| Formula | Space group | System | Method | Volume [Å³ per atom] | measured |
|---|---|---|---|---|---|
| C$_{10}$H$_{12}$N$_{2}$O$_{8}$S$_{2}$ | P$\bar{1}$, No. 2 | biaxially strained by +1% in the (001) plane | HSE06+D3 | 10.4 | unstrained C10H12N2O8S2 (P-1): volume = 10.53 Å³/atom (diffraction) |
| MnFe3N4 | Pc | - | MACE-MPA-0 (machine-learned potential) | 9.5 | - |